fluorite-type LuH2 was studied in MS2, where its volume equals 10.3 A^3/atom. In experiments on it, the volume is 10.62 Å³/atom (diffraction).
Within HSE03, ZnHg4CdSe6 in Cm, no. 8 is found to have a theoretical minimum direct band gap of 0.313 eV.
face-centered cubic Au was studied in DFT-PBE, where its a-axis lattice constant equals 4.156 angstrom, its D_calc equals 18.23 g/cm³, its mean nearest-neighbour distance equals 2.939 angstrom and its shortest interatomic distance involving Au equals 2.939 angstrom. Measurements on it find a = 4.07 Å (cubic) and a density of 19.3 g/cm³ (pure).
Within DFT-PBE, NbBaS3 in P63/mmc, no. 194 is found to have a DOS near E_F (about ±0.2 eV) of 0.318 states/eV per atom.